SevenNet-0 (machine-learned potential) predicts that Hf₂TiO₆ (#71) has an isotropic shear modulus μ (Hill approximation) of 82.76 GPa, a VRH Young's modulus of 222.0 GPa, a Poisson's ratio ν_H in the Hill approximation of 0.341, a longitudinal wave speed c_L in a polycrystal of 6.212 km s⁻¹, a transverse elastic wave velocity in the polycrystal of 3.051 km s⁻¹ and a Debye temperature from elastic constants of 467.4 K.
SCAN gives La₃FeAl₂O₉ (#123) a net magnetic moment μ of 0.16 μB per atom.
DFT-PBEsol gives CuAl₅ (#164) (uniaxially strained by -3% along [0001]) a mean strain normal to the load axis of 1.400 %.
GFN1-xTB (tight binding) predicts that W3MoS2Se6 (Pm) (+3% uniaxial strain along [010]) has an atomic volume of 18.9 Å³/atom.
DFT-PBEsol gives ScGaO₃ (#194) (uniaxially strained by -2% along [0001]) a mean strain normal to the load axis of 0.666 %.
DFT-PBEsol predicts that CaZnHf₂O₆ (#123) has an atomic volume of 13.3 Å³/atom.
DFT-PBE predicts that PtPdSi₂ (#26) has an atomic volume of 15.2 Å³/atom.
DFT-r2SCAN gives KTiHf₂O₆ (#38) a calculated energy gap of 0.66 eV.
DFT-PBE gives SmHfSi (I4/mmm) an atomic volume of 23.9 Å³/atom.
DFT-PBEsol gives LaY (#194) (under 4 GPa pressure) an atomic volume of 30.1 Å³/atom.
DFT-HSE06 gives HfTi₃O₈ (#12) (uniaxially strained by +1.5% along [001], zero transverse strain) a calculated direct band gap of 3.438 eV.
DFT-PBEsol predicts that In2Al5P7 (R3m) has a m_e* of 0.35 mₑ.
DFT-PBE predicts that BaSrAl₈ (#12) has a calculated energy gap of 0.00 eV.
DFT-PBE predicts that PtPdNi2 (I-4m2) has a net magnetic moment μ of 0.53 μB per atom.
DFT-PBEsol predicts that ZrNbN₂ (#123) (-2.4% isotropic strain within the (110) plane) has a DOS within ~0.2 eV of E_F of 0.421 states/eV per atom and a ⟨v_F⟩ of 8.487 10⁵ m/s.
rev-vdW-DF2 gives MoCrS2Se2 (P3m1) (+1.2% biaxial strain in the (0001) plane) a lattice parameter a of 3.221 Å, a unit-cell edge length c of 12.46 Å, a calculated density of 5.485 g cm⁻³, a mean NN distance of 2.407 Å, a smallest first-neighbour distance of molybdenum of 2.411 Å and a longest Mo bond length in the first coordination shell of 2.532 Å.
DFT-PBEsol predicts that Sc₃NSe₃ (#189) (uniaxially strained by +1.5% along [112̄0]) has a DOS within ~0.2 eV of E_F of 0.064 states/eV per atom, a strain energy E_s of 1.318 meV atom⁻¹ and an applied uniaxial stress (σ > 0 for tension) of 1.581 GPa.
DFT-PBE predicts that Mn₃Ir₂Al₃ (#187) has a DOS within ~0.2 eV of E_F of 0.599 states/eV per atom, a spin polarisation in the vicinity of the Fermi level of -30.26 % and a maximum local spin moment of 3.306 μ_B.
PBE+D2 predicts that LiSn₂Si₄ (#38) (remark: doubtful: it includes the strain energy of another functional's geometry) has a formation enthalpy of 0.14 eV atom⁻¹.
DFT-PBE predicts that InGa₃O₆ (#8) (+4.5% isotropic strain within the (001) plane) has a lattice parameter a of 13.38 Å, a cell parameter along the b axis of 3.320 Å, a unit-cell edge length c of 5.892 Å, a calculated density of 5.487 g cm⁻³, a mean NN distance of 1.929 Å and a smallest first-neighbour distance of gallium of 1.843 Å.
DFT-PBEsol gives Cr₃GaO (#221) a bulk elastic modulus of 245 GPa.
PW91 predicts that LiMnSnO₄ (#26) (AFM, alternating (001) planes) has a calculated direct band gap of 0.561 eV.
MACE-MPA-0 (machine-learned potential) predicts that AlGaB₂P₄ (#111) has an atomic volume of 15.7 Å³/atom.
Experiment gives unstrained FeCr2S4 (Fd-3m) an ordered moment of 4.2 μB (powder, for Fe, neutron diffraction). DFT (LDA) gives FeCr₂S₄ (iron thiochromite) (#227) (uniaxially strained by +2.4% along [110]) a DOS within ~0.4 eV of E_F of 0.649 states/eV per atom, a spin polarisation in the vicinity of the Fermi level of 68.68 % and a maximum local spin moment of 2.624 μ_B.
DFT-PBEsol gives WO₃ (tungstia) (#14) (remark: doubtful) a m_e* of 0.55 mₑ.
DFT-PBEsol predicts that GaAl2P3 (I-4m2) (+1% biaxial strain in the (100) plane) has a harmonic average of the effective mass of holes over crystal directions of 0.303 mₑ, a strain energy E_s of 2.166 meV atom⁻¹ and a half-trace of the in-plane stress tensor (compression negative) of 1.755 GPa.
When unstrained BaTiO3 (Pm-3m) is measured, the band gap is 3.41 eV (thermal gap from high-temperature equilibrium conductivity (above 600 C), conductivity minimum vs PO2). optB86b-vdW gives cubic barium metatitanate (+0.75% isotropic strain within the (001) plane) a calculated direct band gap of 1.827 eV.
PET-OMat-S (machine-learned potential) predicts that ZB indium monoarsenide (uniaxially strained by +1.5% along [111], zero transverse strain) has a strain energy E_s of 1.939 meV atom⁻¹ and an applied uniaxial stress (σ > 0 for tension) of 1.390 GPa.
DFT-PBEsol predicts that ScAl₂GaO₆ (#146) has a lowest zone-center optical phonon frequency (negative if imaginary) of 194.2 1/cm.
Experimentally, SiC (24-layer polytype, R3m) has a volume of 10.37 Å³/atom (diffraction). GFN1-xTB (tight binding) predicts that 4H-SiC (P63mc) has an atomic volume of 11.3 Å³/atom.
PET-OMAD-S (machine-learned potential) gives LuScN₂ (#12) a formation enthalpy of -1.84 eV atom⁻¹.
Measurements on Ge (Fd-3m) find a shear modulus of 55.3 GPa, a Young's modulus of 132 GPa, a C11 of 129.2 GPa (single crystal, 273 K, high purity), a C12 of 47.9 GPa (single crystal, 293 K, ultrasonic), a C44 of 67.1 GPa (single crystal, 298 K) and a Poisson's ratio of 0.278 (close to -s12/s11, cube-axis value). GFN1-xTB (tight binding) predicts that diamond-cubic germanium (#227) has an isotropic shear modulus μ (Hill approximation) of 33.02 GPa, a VRH Young's modulus of 85.50 GPa, an elastic stiffness constant C11 of 104.2 GPa, an elastic stiffness constant C12 of 51.92 GPa, an elastic stiffness constant C44 of 38.59 GPa and a Poisson's ratio ν_H in the Hill approximation of 0.295.